Cs3BrI2 [I4/mmm]; DFT-PBEsol; calculated minimum direct band gap 3.860 eV
Al3As2Sb [P3m1]; DFT-r2SCAN; calculated minimum direct band gap 1.177 eV
Na3AlCSe [Ima2]; HSE06@PBE; calculated minimum direct band gap 1.680 eV
Y₂TaNbO₈ [#3]; GLLB-SC; calculated minimum direct band gap 6.283 eV
wurtzite magnesium monosulfide; DFT-PBE; calculated minimum direct band gap 3.379 eV
MgHfS₃ [#99]; TPSS; calculated minimum direct band gap 1.451 eV
Si2N2O [Cmc21], at 8 GPa; DFT-PBEsol; calculated minimum direct band gap 5.569 eV
GeSi₅N₈ [#6]; HSE06+D3(BJ); calculated minimum direct band gap 5.834 eV
W₄SSe₇ [#6]; DFT (LDA); calculated minimum direct band gap 1.163 eV
SnGe2Si2 [R3m], at 4 GPa; r2SCANh; calculated minimum direct band gap 0.723 eV
V₂MnCoSb₂ [#160]; DFT-PBE; calculated minimum direct band gap 0.171 eV
Y₂ZrO₅ [#15], biaxial ε∥ = +2.25%, (001) plane; DFT-PBE; calculated minimum direct band gap 4.218 eV
InGaSe₂ [#187]; DFT (LDA); calculated minimum direct band gap 0.400 eV
Al₃SbAs₂O₁₂ [#5], at the lattice parameters of Al₃As₂PO₁₂; DFT-r2SCAN; calculated minimum direct band gap 4.091 eV
SnSi [#216], biaxial ε∥ = -1.5%, (111) plane; DFT (LDA); calculated minimum direct band gap 0.559 eV
KCuO [#139]; PW91; calculated minimum direct band gap 1.364 eV
cubic strontium titanium oxide [#221], -0.8% [111] uniaxial strain; GW (G₀W₀@PBE); calculated minimum direct band gap 3.652 eV; vs experimental value: unstrained SrTiO3 (Pm-3m): smallest direct gap 3.74 eV (photoelectrolysis quantum efficiency)
MgZnSe₂ [#8], biaxial ε∥ = +0.8%, (100) plane; HSE06@PBE; calculated minimum direct band gap 2.872 eV
In₆GaSbAs₆ [#160], 1 GPa; PBE0; calculated minimum direct band gap 0.714 eV
shandite Co₃InSnS₂; DFT-HSE06; calculated minimum direct band gap 0.990 eV
Ge₂Sb₂Se₅ [#8]; revTPSS; calculated minimum direct band gap 0.262 eV
Mo₂SeTe₃ [#156], +1.5% [112̄0] uniaxial strain; PBE0; calculated minimum direct band gap 1.692 eV
rock salt gallium mononitride; DFT-PBEsol; calculated minimum direct band gap 3.131 eV; vs experimental value: GaN (2H, P63mc): band gap 3.39 eV (direct)
GaSbSe₂Te, two-dimensional crystal; DFT (LDA) (remark: doubtful: the gap is so narrow that the bands may be crossed or inverted); calculated minimum direct band gap 0.883 eV
CsAu3Se2 [P-3m1], -2.25% biaxial strain in the (10-10) plane; HSE06@PBE; calculated minimum direct band gap 2.173 eV
RbAgO [#139], initial structure: I4/mmm; HSE06@PBE; calculated minimum direct band gap 2.980 eV
Zn₄S₃Te [#8]; DFT-PBE; calculated minimum direct band gap 0.737 eV
InGa₇Te₃Se₅ [#156], +1.12% shear, axes [112̄0] and [0001]; PBE0@PBE; calculated minimum direct band gap 1.448 eV
LuAlO3 [R3c], on the lattice of InAlO3; DFT-PBE; calculated minimum direct band gap 5.301 eV
cubic strontium difluoride, biaxial ε∥ = -0.75%, (001) plane; PBE0; calculated minimum direct band gap 9.944 eV
Ruddlesden-Popper Sr2SnO4 [I4/mmm], -1.2% biaxial strain in the (100) plane; HSE06@PBE; calculated minimum direct band gap 5.084 eV; vs experimental value: unstrained Sr2SnO4 (Cmce): optical gap 4.6 eV (roughly, at an unstated temperature, by optical absorption)
ferroelectric LiTaO3 [R3c]; HSEsol; calculated minimum direct band gap 5.182 eV; vs experimental value: smallest direct gap 4.9 eV (298 K)